Calculated properties

| Formula | Symmetry | Method | Magnetization M [Bohr magnetons per atom] | expt. |
|---|---|---|---|---|
| YAuO2 | P6_3/mmc, #194 | DFT (PBE) | 0.00 | - |
| MgFeMo2O8 | P2, #3 | r2SCAN+U | 0.00 | - |
| Hf3Ni4Ge4 | Immm, #71 | DFT (r2SCAN) | 0.00 | - |
| InTeCl | Pnnm, #58 | r2SCAN+rVV10 | 0.00 | - |
| CsWF7 | R3m, #160 | PBE0 | 0.00 | - |
| (H3O)MgF3·6H2O | Pc, #7 | r2SCAN+D3 | 0.00 | - |
| RbCoO2 | Ima2 | r2SCAN+U | 0.00 | - |
| Lu2BeO4 | Pnma, #62 | DFT (r2SCAN) | 0.00 | - |
| ZrAg2Cd | Fm-3m | DFT (r2SCAN) | 0.00 | - |
| TiVSb | P6_3/mmc, #194 | DFT (r2SCAN) | 0.51 | - |
| BeAl2O4 | Fd-3m, #227 | DFT (r2SCAN) | 0.00 | - |
| NaBeBO3 | P21/c | r2SCAN+rVV10 | 0.00 | - |
| EuPtGe3 | I4mm, #107 | DFT (r2SCAN) | 0.00 | saturation moment per atom = 1.3 μB (BaNiSn3-type tetragonal, single crystal, in a saturating field, 1.85 K, magnetisation) |
| Ca5LaC2 | P4/nmm, #129 | DFT (r2SCAN) | 0.00 | - |
| PbAl2Sb2O7 | R32, #155 | DFT (r2SCAN) | 0.00 | - |
| ordered Hf0.5Zr0.5O2 | P2_1, #4 | hybrid DFT (HSE06) | 0.00 | - |